First-principles data

We ran MACE-MPA-0 (machine-learned potential) on a neutral Zn vacancy in MnZnS2 (Cm) (32-atom cell, from the pure elements) and found that its defect formation energy is 2.14 eV.

When the (110) cubic strontium dichloride surface (17.1 Å slab) is calculated with HSE06@PBE, the theoretical direct gap Eg,dir is 5.854 eV. Experiment gives bulk SrCl2 (Fm-3m) a band gap of 7.5 eV (Cl K and L2).

When Co2 Rh1 (P-3m1, No. 164) is calculated with PBE, the cell volume per atom is 12.3 Å³/atom.

We ran PBEsol on a neutral C vacancy (next to 4 W) in WSiC2 (P3m1) (32-atom cell, from the pure elements) and found that its defect formation energy is 0.04 eV.

When Co1 Ni1 Ru2 (Pmmm, No. 47) is calculated with r2SCAN+rVV10 (remark: doubtful), the total magnetic moment per atom is 0.43 μ_B/atom.

When a nanosheet of boron nitride (BN) (P-6m2, No. 187) (4-layer) is calculated with rVV10 (remark: doubtful), the E_vac − E_CBM is 1.61 eV. Experimentally, BN (cubic, F-43m) has an electron affinity of -0.3 eV.

When Cd1 Te2 Zn1 (P-4m2, No. 115) is calculated with bond-order (force field), the Voigt–Reuss–Hill shear modulus is 20.36 GPa, the Young's modulus (Voigt–Reuss–Hill average) is 53.11 GPa, the mixing energy relative to CdTe and ZnTe in the F-43m structure is 5.563 meV per atom, the Voigt-Reuss-Hill Poisson ratio ν_VRH is 0.305, the longitudinal sound speed in the polycrystalline material is 3.512 km/s and the speed of sound (shear waves, polycrystal) is 1.862 km/s.

We ran BLYP on Hf1 O8 Ti2 Zr1 (P2, No. 3) and found that its cell volume per atom is 13.5 Å³/atom.

When Al1 B2 Ga3 P6 (Cm, No. 8) is calculated with PBE, the theoretical Eg is 0.89 eV.

When the (11-20) surface of InGaSe3 (R3c) (6.8 Å film) is calculated with PET-OMat-S (machine-learned potential), the surface energy per unit area is 0.12 J m-2.

We ran GLLB-SC on Cd1 Ge2 Mg1 P4 (I-4, No. 82) and found that its hole effective mass (harmonic mean over directions) is 0.317 m_0.

When Co2 Nb1 Ti1 (P4/mmm, No. 123) is calculated with PBEsol, the D(E) averaged from about 0.4 eV below to about 0.4 eV above EF is 1.170 states/eV per atom, the spin polarisation of the electronic states near the Fermi level is 16.54 % and the largest local magnetic moment (spin contribution) is 1.035 μB.

We ran LDA on Al2 Ga3 N6 Sc1 (P3m1, No. 156) and found that its lattice constant a is 3.180 Å and its cell parameter along the c axis is 15.44 Å.

We ran PBEsol on the (100) Ge1 Pt2 Si1 surface (Pmma, No. 51) (7.5 Å slab) and found that its D(E) averaged from about 0.2 eV below to about 0.2 eV above EF is 0.282 states/eV per atom.

When Cd1 Co1 O2 (R-3m, No. 166) is calculated with PBEsol, the D(E) averaged from about 0.4 eV below to about 0.4 eV above EF is 0.758 states/eV per atom, the spin polarisation of the electronic states near the Fermi level is -92.29 % and the largest local magnetic moment (spin contribution) is 2.518 μB.

We ran PBE on the (010) Ni1 Pt1 Si2 surface (Pmn2_1, No. 31) (10.8 Å slab) and found that its surface energy per unit area is 1.71 J m-2.

When the (11-20) Al2 In1 N4 Y1 surface (R3m, No. 160) (6.3 Å slab) is calculated with PBE (remark: doubtful: it includes the strain energy of another functional's geometry), the surface energy per unit area is 1.59 J m-2.

We ran PBEsol on Pt substituting for Fe in KFe2As2 (I4/mmm) (1 in 10) and found that its lattice constant a is 3.772 Å, its cell parameter along the c axis is 13.58 Å, its average distance from the dopant site to its 8 nearest neighbors is 2.565 Å and its lattice volume change on a per-atom basis is 2.353 %.

We ran PBE on the (010) Al3 Cu1 Ni2 surface (Cmmm, No. 65) (6.1 Å slab) (remark: doubtful: it includes the strain energy of another functional's geometry) and found that its surface energy per unit area is 1.46 J m-2.

When a (10-10)-oriented surface of carborundum (SiC) (P6_3/mmc, No. 194) (12.4 Å slab) is calculated with r²SCAN, the theoretical Eg is 0.00 eV. Experiment gives bulk SiC (4H, P63mc) a band gap of 3.2 eV (298 K).

We ran WC on Ta3Pb (Pm-3n) (remark: doubtful) and found that its D(E) averaged from about 0.4 eV below to about 0.4 eV above EF is 0.881 states/eV per atom.

We ran HSE03 on the (010) Cr1 Hf1 N3 Ti1 surface (Imm2, No. 44) (4.3 Å slab) and found that its theoretical Eg is 0.00 eV.

We ran r²SCAN on Nb2CSb MAX phase (P6_3/mmc, No. 194) and found that its lattice constant a is 3.385 Å, its cell parameter along the c axis is 12.87 Å, its volumetric mass density is 8.310 g/cm3, its mean nearest-neighbour distance is 2.400 Å and its shortest interatomic distance d_min is 2.236 Å. Measurements on it find a = 3.329, c = 13.21 Å (powder, X-ray diffraction).

We ran PBE on a sheet of NbWTe2S2 (remark: doubtful: it includes the strain energy of another functional's geometry) and found that its E_mix (reference: NbWS4 and NbWTe4 sheets of the same type) is -1.333 meV per atom.